Computed values

Within DFT (r2SCAN), Sr3FeGe5O14 [C2, monoclinic] is found to have a maximum local spin moment of 3.680 μ_B.
Mo3ReS8 [P-6m2] (+3% biaxial strain in the (0001) plane) was studied in DFT (PBE), where its maximum local spin moment equals 0.284 μ_B.
the Y-Pt-Ni-Al compound Y6PtNi12Al4 [Im-3m, cubic] was studied in DFT (PBE), where its maximum local spin moment equals 0.000 μ_B.
inverse spinel Co2SnO4 [Imma, orthorhombic] was studied in HSE03 (remark: not the ground state), where its maximum local spin moment equals 2.633 μ_B. In experiments on Co2SnO4 (alloy, Fd-3m), the ordered moment is 2.04 μB (for Co, 1.6 K, neutron powder diffraction).
Within PBE+U, the barium cobalt aluminum fluoride Ba2CoAlF9 [P21, monoclinic] is found to have a maximum local spin moment of 2.780 μ_B.
Within hybrid DFT (HSE06), the manganese sulfide MnS2 [Fd-3m, cubic] (ferromagnetic) is found to have a maximum local spin moment of 3.332 μ_B. Experiment gives MnS2 (pyrite, Pa-3) an ordered moment of 5 μB (for Mn).
the hafnium titanium vanadium oxide HfTi2VO8 [Cm, monoclinic] was studied in r²SCAN+rVV10, where its maximum local spin moment equals 0.987 μ_B.
A sheet of VS2 (-0.75% uniaxial strain along a shortest lattice vector) was studied in DFT (PBE), where its maximum local spin moment equals 0.928 μ_B, its energy relative to the unstrained structure equals 0.527 meV/atom and its σ2D (uniaxial, tensile positive) equals -0.693 N/m.
Within DFT (PBEsol), Sr2FeTeO6 [Fm-3m] is found to have a maximum local spin moment of 3.631 μ_B.
Within DFT (LDA), MnPSe3 [R-3, rhombohedral] (shear strain of +4.5% between the [11-20] and [1-100] directions) is found to have a maximum local spin moment of 3.958 μ_B. Experiment gives unstrained MnPSe3 (R-3) an ordered moment of 3.6 μB (for Mn, 1.5 K, neutron powder diffraction).
the nickel chromium oxide NiCrO4 [Cmcm, orthorhombic] was studied in DFT (PBE), where its maximum local spin moment equals 1.394 μ_B.
Within DFT (r2SCAN), LaTeVO6 [Cc, monoclinic] is found to have a maximum local spin moment of 1.790 μ_B.
Within PBE+U, MnTiO3 [R3c] is found to have a maximum local spin moment of 4.103 μ_B. Experimentally, MnTiO3 (R3c) has an ordered moment of 3.9 μB (for Mn, 2 K, neutron diffraction).
Within DFT (r2SCAN), NaSbCrO4 [P4322] is found to have a maximum local spin moment of 3.680 μ_B.
the manganese cobalt antimonide Mn5CoSb9 [P4/n, tetragonal] was studied in DFT (PBE), where its maximum local spin moment equals 3.330 μ_B.
H2CoO2 [C2/m, monoclinic] was studied in LDA+U, where its maximum local spin moment equals 2.637 μ_B.
Within DFT (PBEsol), the Pd-Ni compound PdNi2 [Immm, orthorhombic] (ferromagnetic (110) planes stacked antiferromagnetically) is found to have a maximum local spin moment of 0.121 μ_B.
the gadolinium yttrium nickel antimonide Gd3YNi4Sb4 [P-43m, cubic] (at p = 12 GPa) was studied in HSEsol, where its maximum local spin moment equals 7.000 μ_B.
CoTiF6 [Fm-3m] (-3% biaxial strain in the (001) plane) was studied in DFT (r2SCAN) (remark: not the ground state), where its maximum local spin moment equals 2.573 μ_B and its direction-averaged in-plane stress σip (positive for tension) equals -9.163 GPa.
Within PBE+U, the lithium chromium osmium oxide Li2Cr3OsO8 [R3m, rhombohedral] is found to have a maximum local spin moment of 2.960 μ_B.
Hf3VO8 [P-4m2] was studied in hybrid DFT (HSE06), where its maximum local spin moment equals 0.877 μ_B.
the silver vanadium cobalt oxide Ag4V3CoO8 [C2/m, monoclinic] was studied in PBE+U, where its maximum local spin moment equals 2.710 μ_B.
the yttrium zirconium cobalt carbide YZr2Co13C2 [P6/mmm, hexagonal] was studied in DFT (PBE), where its maximum local spin moment equals 1.500 μ_B.
Within PBE+U, the lithium manganese mercury fluoride LiMn2HgF7 [Imma, orthorhombic] is found to have a maximum local spin moment of 4.660 μ_B.
Within PBE+U, the Eu-Ir-Ga compound Eu2IrGa3 [P63/mmc, hexagonal] is found to have a maximum local spin moment of 6.740 μ_B.
Within DFT (PBEsol), the rubidium zinc nickel chloride Rb2ZnNiCl6 [P-3m1, trigonal] is found to have a maximum local spin moment of 1.417 μ_B.
Within MS2, Tl2MnGeTe4 [I-42m, tetragonal] is found to have a maximum local spin moment of 4.212 μ_B.
Within DFT (r2SCAN), Li3CrB2O6 [P21/c, monoclinic] is found to have a maximum local spin moment of 2.890 μ_B.
K2Mn2Si2O7 [P-31m, trigonal] was studied in PBE+U, where its maximum local spin moment equals 4.630 μ_B.
the copper manganese chromium fluoride CuMnCrF6 [P-31c, trigonal] was studied in PBE+U, where its maximum local spin moment equals 4.680 μ_B.
Within DFT (r2SCAN), the iron nickel fluoride FeNiF4 [Cmmm, orthorhombic] is found to have a maximum local spin moment of 3.413 μ_B.
the iron cobalt niobium oxide FeCoNb2O8 [Cm, monoclinic] was studied in DFT (r2SCAN), where its maximum local spin moment equals 4.060 μ_B.